Calculations on NbMnSi₂ (P2₁) with DFT-PBE yield a density of states within about 0.2 eV of the Fermi energy of 0.641 states/eV per atom, a spin polarization around the Fermi energy of 4.94 % and a largest local spin magnetic moment μ_spin of 1.391 μB.
Calculations on CoZnTe2 (R-3m) with MACE-MPA-0 (machine-learned potential) (remark: without LO-TO splitting) yield an ω_max(Γ) of 192 cm^-1.
Calculations on 4H-SiC (P6₃mc) (+1.5% biaxial strain in the (0001) plane, other dimensions held) with HSE06@PBE yield a calculated band gap E_g of 3.15 eV. Measurements on unstrained SiC (4H, P63mc) find a band gap of 3.3 eV (indirect).
Calculations on GeSi2N4 (Pm) (-1% biaxial strain in the (001) plane) with DFT-PBE yield a longest Ge–X distance (X = first-shell neighbor) of 1.872 Å and an ε_⊥ (normal to the (001) plane) of 0.753 %.
Calculations on Ca2SnGeF8 (P4mm) with r2SCAN+rVV10 yield a unit-cell parameter a of 4.118 Å, a lattice parameter c of 9.716 Å, a theoretical density of 4.268 g/cm^3, an average nearest-neighbor distance of 2.155 Å, a minimum first-shell coordination distance d_min of Sn of 2.104 Å and a longest Sn–X distance (X = first-shell neighbor) of 2.202 Å.
With PET-OMat-S (machine-learned potential), we obtain for PtOsMn₆N₂ (P4/mmm) a cell volume per atom of 11.5 Å³ per atom.
With DFT-PBEsol, we obtain for Al₂AsSb (P3m1) a compression modulus of 61 GPa.
With DFT (LDA), we obtain for CaF2-type NiSi₂ (-1.6% uniaxial strain along [001]) a theoretical density of 4.963 g/cm^3, an average nearest-neighbor distance of 2.320 Å, a minimum first-shell coordination distance d_min of Ni of 2.320 Å, a longest Ni–X distance (X = first-shell neighbor) of 2.320 Å and an average Poisson strain of 0.660 %. Experimentally, unstrained NiSi2 (cubic, Fm-3m) has a density of 4.83 g/cm³ (298 K).
Calculations on GaNi₃ (Pm3̄m) with DFT-r2SCAN yield a cell volume per atom of 11.1 Å³ per atom.
With DFT-HSE06, we obtain for diamond cubic Si (Fd-3m) a calculated band gap E_g of 1.18 eV. Measurements on it find a band gap of 1.11 eV (300 K).
Calculations on Sn₃Hf₄Ge (P4̄3m) with DFT-r2SCAN yield a formation energy per atom of 0.59 eV/atom.
Calculations on cubic perovskite PbSnO3 (Pm-3m) (started as Pmmm) with GW (G₀W₀@PBE) yield a calculated lowest direct bandgap of 3.313 eV. In experiments on PbSnO3 (Fd-3m), the band gap is 2.8 eV (powder, UV-vis diffuse reflectance).
With SevenNet-0 (machine-learned potential), we obtain for BiTiLa₂O₆ (P4/mmm) a cell volume per atom of 15.1 Å³ per atom.
With DFT-r2SCAN, we obtain for InAl₃N₄ (Amm2) (Imm2 order) a relative energy vs. P4̄3m ordering of 23.93 meV per atom.
With AM05, we obtain for PtFe (Pm3̄m) (remark: not the ground state) a formation energy per atom of -0.01 eV/atom. When PtFe (P4/mmm) is measured, the formation enthalpy is -46 kJ/mol (high-temperature direct synthesis calorimetry).
Calculations on CsCl-type AgLa (Pm-3m) (+2% biaxial strain in the (001) plane) with DFT-PBE yield a density of states within about 0.2 eV of the Fermi energy of 1.096 states/eV per atom, a mean Fermi velocity ⟨v_F⟩ of 4.448 10⁵ m/s, an energy relative to the unstrained structure of 1.934 meV per atom and an average of the two in-plane principal stresses (tension taken as positive) of 0.601 GPa.
Calculations on Zr₂CN (P4/mmm) (+3% uniaxial strain along [001], other dimensions held) with MACE-MPA-0 (machine-learned potential) yield a lowest ω_opt(Γ) (< 0 if imaginary) of 167.3 cm^-1.
With GFN1-xTB (tight binding), we obtain for BP (Fmm2) a relative energy E_rel (reference: P63/mmc structure) of 2.74 meV per atom.
With MACE-MPA-0 (machine-learned potential), we obtain for GaIn₂AlO₆ (R3) a formation energy per atom of -2.09 eV/atom.
With DFT-PBE, we obtain for Hf₂Li₆O₇ (C2/c) a calculated lowest direct bandgap of 4.468 eV.
With DFT-PBE, we obtain for rock-salt TiN (Fm-3m) a cell volume per atom of 9.6 Å³ per atom. Measurements on TiN (Fm-3m) find a volume of 9.49 Å³/atom (diffraction).
Calculations on ZnHgSe₂ (P3m1) with DFT-PBEsol yield a formation energy per atom of -0.41 eV/atom.
Calculations on SnGeO4 (Cmmm) (+3% biaxial strain in the (001) plane) with HSE03 yield a calculated lowest direct bandgap of 2.310 eV.
Calculations on Li₈GeO₆ (P6₃cm) with DFT-PBEsol yield a cell volume per atom of 9.3 Å³ per atom. Measurements on it find a volume of 9.37 Å³/atom (diffraction).
With SevenNet-0 (machine-learned potential), we obtain for KScRu2O6 (Amm2) a cell volume per atom of 12.5 Å³ per atom.
With PBE+D3(BJ), we obtain for Ga₃InAs₄ (Cm) (+0.8% biaxial strain in the (100) plane) a cell volume per atom of 25.1 Å³ per atom.
With DFT-PBEsol, we obtain for CdZnF4 (Cmmm) (-3% uniaxial strain along [100]) a lowest ω_opt(Γ) (< 0 if imaginary) of -38.69 cm^-1, a one-third of the trace of the high-frequency dielectric tensor of 2.620 and a directionally averaged long-wavelength refractive index of 1.619.
Calculations on TiSSe (P-6m2) with GFN1-xTB (tight binding) (remark: doubtful: it relaxed to a cell whose proportions differ from the given one's by over 8%) yield a density of states within about 0.2 eV of the Fermi energy of 0.595 states/eV per atom.
With HSE06@PBE, we obtain for BiS₂ (C2/m) a calculated lowest direct bandgap of 1.828 eV.
With PBEsol+U, we obtain for NiCsCl₃ (P6₃/mmc) (+1.2% uniaxial strain along [0001]) a largest local spin magnetic moment μ_spin of 1.701 μB, an energy relative to the unstrained structure of 0.476 meV per atom and a uniaxial tensile stress (negative in compression) of 0.660 GPa. As measured, unstrained NiCsCl3 (P63/mmc) has an ordered moment of 1.1 μB (for Ni, neutron diffraction).
With MACE-MPA-0 (machine-learned potential), we obtain for Fe₃MoGe₄ (R3) an elastic constant C44 of 68.25 GPa.
Calculations on BiNaH₆ (R3̄) with DFT-PBEsol (remark: doubtful) yield a density of states within about 0.2 eV of the Fermi energy of 0.075 states/eV per atom.